MACE-MPA-0 (machine-learned potential) predicts that MgReSbBi (I4/mmm, #139) (remark: without LO-TO splitting) has a highest-frequency Γ mode without LO–TO splitting of 218 cm⁻¹.
DFT (PBE) predicts that Cd₂AsCl (P3m1, #156) (ε_biax = -2.4% in the (0001) plane) (remark: without LO-TO splitting) has a highest-frequency Γ mode without LO–TO splitting of 229 cm⁻¹.
r2SCAN meta-GGA gives α-NiS (P63/mmc) (+3.6% biaxial strain in the (0001) plane, other dimensions held) (remark: without LO-TO splitting) a highest-frequency Γ mode without LO–TO splitting of 265 cm⁻¹. Experimentally, unstrained NiS (R3m) has a highest zone-centre phonon of 370 cm⁻¹ (Raman).
DFT (PBE) gives Al₃As₂Sb (P3m1, #156) (ε_biax = -4.5% in the (11-20) plane) (remark: without LO-TO splitting) a highest-frequency Γ mode without LO–TO splitting of 386 cm⁻¹.
MACE-MPA-0+D3(BJ) (machine-learned potential) gives ZrPtS4 (P3m1) (remark: without LO-TO splitting) a highest-frequency Γ mode without LO–TO splitting of 339 cm⁻¹.
PET-OMAD-S (machine-learned potential) predicts that NbP (I4₁md, #109) (-2% [110] uniaxial strain) (remark: without LO-TO splitting) has a highest-frequency Γ mode without LO–TO splitting of 396 cm⁻¹. Experimentally, unstrained NbP (non-centrosymmetric body-centred tetragonal (NbAs type), I41md) has a highest zone-centre phonon of 389.2 cm⁻¹ (single crystal, 300 K, polarized micro-Raman).
EAM (force field) predicts that WNiCuAl (P4mm, #99) (remark: doubtful: it relaxed to a cell whose proportions differ from the given one's by over 8%; without LO-TO splitting) has a highest-frequency Γ mode without LO–TO splitting of 276 cm⁻¹.
MACE-MPA-0 (machine-learned potential) gives HfMoCN (R3m, #160) (remark: without LO-TO splitting) a highest-frequency Γ mode without LO–TO splitting of 494 cm⁻¹.
PET-OMat-S (machine-learned potential) predicts that ZrWHf2N4 (P-3m1) (remark: without LO-TO splitting) has a highest-frequency Γ mode without LO–TO splitting of 479 cm⁻¹.
DFT (PBEsol) gives RuPt2Ni (P4/mmm) (remark: without LO-TO splitting) a highest-frequency Γ mode without LO–TO splitting of 223 cm⁻¹.
DFT (PBE) predicts that TaMo (Cmmm, #65) (ε_biax = +0.75% in the (100) plane) (remark: without LO-TO splitting) has a highest-frequency Γ mode without LO–TO splitting of 210 cm⁻¹.
PET-OMAD-S (machine-learned potential) predicts that In₆P₃As₂Sb (P-4m2, #115) (remark: without LO-TO splitting) has a highest-frequency Γ mode without LO–TO splitting of 309 cm⁻¹.
PET-MAD-S 1.6 (machine-learned potential) predicts that GaInY₂N₄ (P4/mmm, #123) (remark: without LO-TO splitting) has a highest-frequency Γ mode without LO–TO splitting of 697 cm⁻¹.
DFT (PBEsol) gives CsO3Cl (P21/m) (remark: without LO-TO splitting) a highest-frequency Γ mode without LO–TO splitting of 928 cm⁻¹.
DFT (PBEsol) predicts that Ru₄GeSi₃ (R3, #146) (remark: without LO-TO splitting) has a highest-frequency Γ mode without LO–TO splitting of 437 cm⁻¹.
PET-OMAD-S (machine-learned potential) predicts that Cd₃HgSe₄ (P3m1, #156) (remark: without LO-TO splitting) has a highest-frequency Γ mode without LO–TO splitting of 191 cm⁻¹.
DFT (PBEsol) predicts that Ga5AlAs5P (P3m1) (remark: without LO-TO splitting) has a highest-frequency Γ mode without LO–TO splitting of 374 cm⁻¹.
PET-MAD-S 1.6 (machine-learned potential) predicts that Sc₄AlN₅ (R-3m, #166) (remark: without LO-TO splitting) has a highest-frequency Γ mode without LO–TO splitting of 720 cm⁻¹.
SevenNet-l3i5 (machine-learned potential) predicts that CaCdZn₄O₆ (Cm, #8) (remark: without LO-TO splitting) has a highest-frequency Γ mode without LO–TO splitting of 544 cm⁻¹.
PET-OMat-S (machine-learned potential) gives orthorhombic CrB (remark: without LO-TO splitting) a highest-frequency Γ mode without LO–TO splitting of 823 cm⁻¹.
MACE-MPA-0 (machine-learned potential) gives TiNbAl₄ (Amm2, #38) (remark: without LO-TO splitting) a highest-frequency Γ mode without LO–TO splitting of 349 cm⁻¹.
r2SCAN+rVV10 predicts that rhombohedral graphite (C) (R-3m, #166) (ε_biax = +1% in the (0001) plane) (remark: without LO-TO splitting) has a highest-frequency Γ mode without LO–TO splitting of 1532 cm⁻¹. When unstrained C (diamond, Fd-3m) is measured, the highest zone-centre phonon is 1332 cm⁻¹ (single crystal, T2g, Raman).
SevenNet-0 (machine-learned potential) gives Pb₂HfZrO₆ (P4/mmm, #123) (remark: without LO-TO splitting) a highest-frequency Γ mode without LO–TO splitting of 737 cm⁻¹.
PET-MAD-S 1.6 (machine-learned potential) predicts that MgTe₃ (P-42₁m, #113) (ε_biax = -2% in the (001) plane) (remark: without LO-TO splitting) has a highest-frequency Γ mode without LO–TO splitting of 254 cm⁻¹.